Simulation summary

formula  symmetry  case  method  remark  calculated E$_g$ [eV]  experimental value
monoclinic TlGaSe2  C2/c  on the r2SCAN+rVV10 structure  HSE06  -  1.83  band gap 1.93 eV (indirect)
monoclinic Hg3 Se4 Tl2  C2/c, no. 15  lattice parameters and atomic positions from r2SCAN+rVV10  r2SCANh  -  1.86  optical gap 1.57 eV (at an unstated temperature)
rhombohedral arsenous iodide  R-3, no. 148  lattice parameters and atomic positions from r2SCAN+rVV10  HSE06  -  2.83  band gap 2.08 eV (293 K, indirect, optical absorption)
orthorhombic B3 N1 O10 Pb3  Pnma, no. 62  with r2SCAN cell and atomic positions  G0W0@r2SCAN  -  5.86  -
delta3-molybdenum mononitride  -  -  B3LYP  -  0.00  band gap 0 eV (a metal, no gap)
triclinic Fe1 Ge1 H6 O6  P1, no. 1  -  PBE0  -  4.14  -
AgIO3  Pca21  -  MS2  -  2.43  band gap 3.4 eV (approximate value)
Cs2NaBiCl6  Fm-3m  on the r2SCAN+rVV10 structure  PBEsol with ACBN0's U's  -  4.86  optical gap 3.1 eV (powder, diffuse reflectance)
orthorhombic cesium vanadium trioxide  Pbcm, no. 57  -  B3LYP  it relaxed far from the starting structure  4.81  optical gap 3.37 eV (powder, indirect transition, Tauc plot)
triclinic Ba1 I4 O12 Pd1  P1, no. 1  -  HSE06  -  3.94  band gap 1.97 eV (UV-vis diffuse reflectance)
monoclinic germanium monophosphide  C2/m, no. 12  -  revPBE+D3  -  0.26  band gap 0.9 eV
rock salt strontium monosulfide  -  lattice parameters and atomic positions from r2SCAN+rVV10  QSGW with the vertex  -  4.52  band gap 4.1 eV (298 K)